ordered Ti4FeZn0.5Cd0.5 in I4/mmm, tetragonal was studied in SevenNet-0 (machine-learned potential) (remark: doubtful: it relaxed to a cell whose proportions differ from the given one's by over 8%), where its ΔH_f equals -0.19 eV per atom.

ordered LaRuGe0.5Si0.5 in P4mm, tetragonal was studied in DFT-HSE06, where its ΔH_f equals -0.88 eV per atom.

AuCMo2 in R-3m, rhombohedral was studied in DFT-HSE06, where its ΔH_f equals 0.05 eV per atom.

Measurements on Au2Y (I4/mmm) find a formation enthalpy of -253.8 kJ/mol (high-temperature direct synthesis calorimetry). Within DFT-r2SCAN, Au2Y in I4/mmm, tetragonal is found to have a ΔH_f of -0.93 eV per atom.

ordered In0.125Ga0.125Al0.75N in P3m1, trigonal was studied in DFT-PBEsol, where its ΔH_f equals -1.13 eV per atom.

Within r2SCAN+rVV10, ordered InAs0.2Sb0.8 in I-4, tetragonal is found to have a ΔH_f of -0.23 eV per atom.

Within DFT-r2SCAN, ordered Mg0.25Hg0.75Se in Pm-3m, cubic is found to have a ΔH_f of -0.43 eV per atom.

Within PET-OMAD-S (machine-learned potential), CdMg5S5Se in P3m1, trigonal is found to have a ΔH_f of -1.25 eV per atom.

Within DFT-r2SCAN, ordered SiTe0.5S1.5 in C2, monoclinic is found to have a ΔH_f of -0.56 eV per atom.

Within DFT-PBEsol, Ag2InTi in Fm-3m, cubic is found to have a ΔH_f of -0.05 eV per atom.

Ag2I4Se in I4/m, tetragonal was studied in DFT-r2SCAN, where its ΔH_f equals -0.28 eV per atom.

Within HSE06+D3(BJ), CNb2Se2 in R-3m, rhombohedral is found to have a ΔH_f of -0.93 eV per atom.